Cu2Ga2S3Se in Cm / r2SCAN+rVV10 (remark: without LO-TO splitting) / top zone-centre optical mode 378 cm^-1
Al3Cu2Nb in P4/mmm / PET-OMAD-S (machine-learned potential) (remark: without LO-TO splitting) / top zone-centre optical mode 303 cm^-1
SnCd2SSe2 in P3m1, lattice fixed to that of Cd2ZnSSe2 / PBEsol (remark: without LO-TO splitting) / top zone-centre optical mode 314 cm^-1
Pt2Co3Rh in P2/m / PBEsol (remark: without LO-TO splitting) / top zone-centre optical mode 256 cm^-1
ordered Rb0.8Cs0.2H in R-3m / PBEsol (remark: without LO-TO splitting) / top zone-centre optical mode 732 cm^-1
WLiRbO4 in I-4, -1.2% uniaxial deformation along [001] / PBEsol (remark: without LO-TO splitting) / top zone-centre optical mode 945 cm^-1
SrAl2C2 in P-3m1 / PET-OMat-S (machine-learned potential) (remark: without LO-TO splitting) / top zone-centre optical mode 551 cm^-1
Pt5Ta in Cmmm, under 2 GPa / r2SCAN (remark: without LO-TO splitting) / top zone-centre optical mode 181 cm^-1
SrAuSb in P-6m2 / AM05 (remark: without LO-TO splitting) / top zone-centre optical mode 160 cm^-1
SiO2 in P6322 / r2SCAN (remark: without LO-TO splitting) / top zone-centre optical mode 1269 cm^-1 [measured: SiO2 (rutile (stishovite), P42/mnm): highest zone-centre phonon = 967 cm⁻¹ (Raman scattering)]
MoCu2Br6 in R-3, ε_biax = +2.4% in the (0001) plane / r2SCAN+D3(BJ) (remark: without LO-TO splitting) / top zone-centre optical mode 218 cm^-1
CrV2Nb3 in Cmmm, ε_biax = +3.6% in the (001) plane / HSEsol (remark: without LO-TO splitting) / top zone-centre optical mode 265 cm^-1
Heusler GaMnCo2 in Fm-3m, ε_biax = +2% in the (111) plane / HSE06 (remark: doubtful; without LO-TO splitting) / top zone-centre optical mode 252 cm^-1 [measured: GaMnCo2 (Fm-3m): highest zone-centre phonon = 260 cm⁻¹ (film, room-temperature infrared reflectance and transmittance)]
ordered Mg0.5Hg0.5Se in P-4m2, ε_biax = +3.6% in the (001) plane / HSE06 (remark: without LO-TO splitting) / top zone-centre optical mode 269 cm^-1
Sb2Se2Te in R3m, +1.2% uniaxial deformation along [1-100] / rVV10 (remark: without LO-TO splitting) / top zone-centre optical mode 176 cm^-1
LuY3B4 in Cm, ε_biax = -0.8% in the (001) plane / PBEsol (remark: without LO-TO splitting) / top zone-centre optical mode 995 cm^-1
Sc2AlN3 in Pmmm / r2SCAN (remark: without LO-TO splitting) / top zone-centre optical mode 753 cm^-1
In4TaHf in P4/mmm, ε_biax = +2% in the (001) plane / MACE-MPA-0 (machine-learned potential) (remark: without LO-TO splitting) / top zone-centre optical mode 167 cm^-1
AlInO3 in C2/m / MACE-MPA-0+D3(BJ) (machine-learned potential) (remark: without LO-TO splitting) / top zone-centre optical mode 734 cm^-1
SnSr2I6 in C2/m, ε_biax = +1.5% in the (001) plane / rVV10 (remark: without LO-TO splitting) / top zone-centre optical mode 139 cm^-1
GaRu2Y3 in P4/mmm / PET-OMat-S (machine-learned potential) (remark: without LO-TO splitting) / top zone-centre optical mode 199 cm^-1
ordered Cd0.6Hg0.4Se in R3m, (10-10) in-plane biaxial strain of +1%, no out-of-plane cell relaxation / r2SCAN (remark: without LO-TO splitting) / top zone-centre optical mode 187 cm^-1
HgNO2 in P21/c / PET-MAD-S 1.6+D3(BJ) (machine-learned potential) (remark: without LO-TO splitting) / top zone-centre optical mode 1408 cm^-1
Ga5N3As2 in R3m, (10-10) in-plane biaxial strain of +2%, no out-of-plane cell relaxation / CHGNet 0.3.0 (machine-learned potential) (remark: without LO-TO splitting) / top zone-centre optical mode 513 cm^-1